Computed values

Q: What does PBE give for hexagonal AuLiSn (No. 194)?
A: The lattice constant a is 4.743 Å, the lattice constant c is 6.144 Å, the density is 8.951 g/cm³, the mean distance to the nearest neighbour is 2.850 Å and the shortest distance between two atoms is 2.738 Å.
Measurements on it find a = 4.671, c = 6.037 Å (X-ray diffraction).

Q: What does PBEsol give for a 2D slab of SSeW?
A: The lattice constant a is 3.208 Å, the mean distance to the nearest neighbour is 2.443 Å, the height between the outermost atoms is 3.243 Å and the mean distance from W to its 6 nearest neighbours is 2.463 Å.

Q: What does r2SCAN give for Sn4SiC4Ge (I-4) (remark: doubtful: it includes the strain energy of another functional's geometry)?
A: The formation energy is 0.57 eV/atom.

Task: estimate the MACE-MPA-0 (machine-learned potential) result for tetragonal Ba4O12PbSnZr2 (No. 139).
Answer: bulk modulus 131 GPa

Task: estimate the PBEsol result for rhombohedral lanthanum titanium trioxide (No. 167).
Answer: density of states within about 0.4 eV of the Fermi level 0.440 states/eV per atom

Task: estimate the PBEsol result for a sheet of Sb6SSe4Te4 (remark: doubtful).
Answer: ionization energy 5.26 eV

Task: estimate the PBE result for trigonal AlCu6Ga2In3O12 (No. 162).
Answer: mean electron effective mass 0.47 m_e

Task: estimate the PBEsol result for the (010) facet of orthorhombic LiN3Na2O6 (No. 44) (10.3 Å slab).
Answer: electron affinity 2.83 eV

Task: estimate the AM05 result for TaNbTi6Si8 (Fmmm) (remark: doubtful: it includes the strain energy of another functional's geometry).
Answer: energy of mixing from NbTi3Si4 and TaTi3Si4 in the Pmmm structure 0.093 meV/atom

Q: What does PBE+D3(BJ) give for the (001) facet of clinopyroxene magnesium metagermanate (No. 15) (10.3 Å slab)?
A: The computed smallest direct gap is 2.115 eV.
Experiment gives bulk MgGeO3 (Pbca) an optical gap of 5.68 eV (polycrystal, 295 K, diffuse reflectance).

Q: What does PBEsol give for rhombohedral AlIn4P5 (No. 160)?
A: The hole mass (harmonic mean over directions) is 0.143 m_e.

Task: estimate the RPBE result for rhombohedral Ag2BiInLi4 (No. 160) (remark: doubtful: it includes the strain energy of another functional's geometry).
Answer: formation energy -0.28 eV/atom

Task: estimate the LDA result for the (0001) facet of hexagonal Co3Si (No. 194) (7.9 Å slab).
Answer: density of states within about 0.2 eV of the Fermi level 1.513 states/eV per atom, spin polarisation near the Fermi level -58.53 % and largest spin moment on one atom 1.183 μB

Q: What does rev-vdW-DF2 give for the (001) facet of β-cobalt (8.7 Å slab) (remark: doubtful: it includes the strain energy of another functional's geometry)?
A: The surface energy is 2.88 J/m2.
When Co (Fm-3m) is measured, the mean surface energy is 2.282 J/m² (high temperature, near melting point).

Task: estimate the LDA result for Br at the S position in rhombohedral BiSSbTe2 (No. 160) (substituted fraction x = 1/7) (remark: doubtful: it includes the strain energy of another functional's geometry).
Answer: substitution energy 0.13 eV

Q: What does PBE+D3(BJ)+U give for orthorhombic Cu2GeO4 (No. 70)?
A: The largest spin moment on one atom is 0.676 μB.
As measured, Cu2GeO4 (I41/amd) has an ordered moment of 0.89 μB (for Cu, 2 K, neutron powder diffraction).